Computed values

Crystal & Symmetry & Case & Method & Remark & Computed smallest direct gap [eV] & lab value \\
\hline
Mg$_3$SeTe$_2$ & Imm2, no. 44 & - & r2SCAN & - & 2.825 & - \\
RbMg4ScAs4 & P2/m & +3% biaxial strain in the (001) plane, other dimensions held & PBEsol & - & 0.497 & - \\
Sb$_2$Ge$_3$O$_9$ & - & free-standing 2D crystal, in-plane uniaxial ε = +1.5%, ⊥ shortest lattice translation, other dimensions kept constant & PBE0@PBE & - & 6.375 & - \\
InGa$_5$N$_6$ & P3m1, no. 156 & - & optB86b-vdW & - & 0.840 & - \\
MgZn$_2$O$_3$ & P3m1, no. 156 & - & HSE06@PBE & - & 3.088 & MgZn2O3 (alloy, P63mc): band gap = 3.99 eV (film, optical transmission) \\
CdZn$_2$S$_3$ & P3m1, no. 156 & (0001) plane strained biaxially by +0.8% & HSE06@PBE & - & 2.521 & - \\
GeHf2N4 & P21/m & - & HSE06 & - & 2.739 & - \\
γ-Si3N4 & Fd-3m & - & B3LYP & - & 5.353 & band gap = 4.8 eV (c (cubic)) \\
Cd$_2$ZnS$_2$Se & Imm2, no. 44 & -3.6% strain applied along the [010] axis & HSE06@PBE & - & 2.009 & - \\
ordered In$_{0.8}$Al$_{0.2}$P$_{0.6}$As$_{0.4}$ & R3m, no. 160 & - & PBE & - & 0.249 & - \\
Ta$_2$O$_5$ & Pmmn, no. 59 & +0.75% strain applied along the [010] axis & HSE06@PBE & - & 4.676 & unstrained Ta2O5 (Amm2): band gap = 4.0 eV (powder, diffuse reflectance) \\
ordered K$_{0.5}$Na$_{0.5}$AlTe$_2$ & I422, no. 97 & -1.5% strain applied along the [001] axis & vdW-DF-cx & - & 1.550 & - \\
ScTaO$_4$ & P$\bar{1}$, no. 2 & +1.5% strain applied along the [100] axis & HSEsol & - & 4.985 & - \\
SiSn & P63mc & - & PBEsol & - & 0.288 & - \\
BaHfO$_2$S & P4/mmm, no. 123 & in the unit cell of PbHfO$_2$S & PBEsol & - & 2.371 & - \\
ordered Na$_{0.25}$Li$_{1.75}$O & P$\bar{4}$3m, no. 215 & - & PBE+D3(BJ) & - & 4.663 & - \\
Ge2S3Se & - & sheet, on the lattice of Sn2S3Se & rSCAN & - & 0.976 & - \\
ordered Sr$_{0.5}$Ba$_{0.5}$TiO$_3$ & P4/mmm, no. 123 & - & PBEsol & - & 2.046 & Sr0.5Ba0.5TiO3 (alloy, Pm-3m): smallest direct gap = 3.96 eV (film, optical transmittance) \\
Sn$_2$TiS$_3$Se$_3$ & P3m1, no. 156 & - & PBE0 & - & 1.781 & - \\
ordered W$_{0.5}$Mo$_{0.5}$SeTe & P$\bar{6}$m2, no. 187 & (0001) plane strained biaxially by +1% & HSE06@PBE & doubtful: the step to a band edge, which was taken from another method's bands, may not hold here & 1.187 & - \\
orthorhombic FeS$_2$ & - & - & PBE0 & - & 3.464 & - \\
SrPbSn$_2$O$_6$ & I$\bar{4}$2m, no. 121 & - & HSE06@PBE & - & 3.111 & - \\
Al$_3$P$_2$As & Imm2, no. 44 & - & PBEsol0 & - & 2.886 & - \\
ordered Ge$_{0.5}$Si$_{0.5}$O$_2$ & Cmmm, no. 65 & (001) plane strained biaxially by +1% & GW (G0W0 from PBE) & - & 5.377 & - \\
CuAu-ordered Ga2PAs & P-4m2 & on the lattice of Al2PAs & r2SCAN+D3(BJ) & - & 1.587 & GaP0.5As0.5 (alloy, F-43m): smallest direct gap = 2.04 eV (polycrystal, 1e+17 carriers per cm³, 300 K, electroreflectance) \\
ordered AlIn$_{0.5}$Ga$_{0.5}$O$_3$ & R3, no. 146 & +1.6% strain applied along the [11$\bar{2}$0] axis & HSE06@PBE & - & 4.707 & - \\
BaB2ZrO6 & R-3 & +2% biaxial strain in the (0001) plane & r2SCAN & - & 4.577 & - \\
ordered Ge$_{0.2}$Si$_{0.8}$ & C2/m, no. 12 & - & HSE06@PBE & - & 1.508 & - \\
GeTiO$_4$ & P6$_3$, no. 173 & - & GLLB-SC & - & 6.974 & - \\
ZrSnS2Se2 & C2 & +3% uniaxial strain along [010] & optB88-vdW & - & 0.910 & - \\
Zn$_2$NCl & P3m1, no. 156 & (0001) plane strained biaxially by +1% & PBE & doubtful: the gap is so narrow that the bands may be crossed or inverted & 0.021 & unstrained Zn2NCl (Pna21): band gap = 3.21 eV \\
2H-Si & - & - & WC & - & 0.972 & Si (Fd-3m): smallest direct gap = 3.4 eV (300 K) \\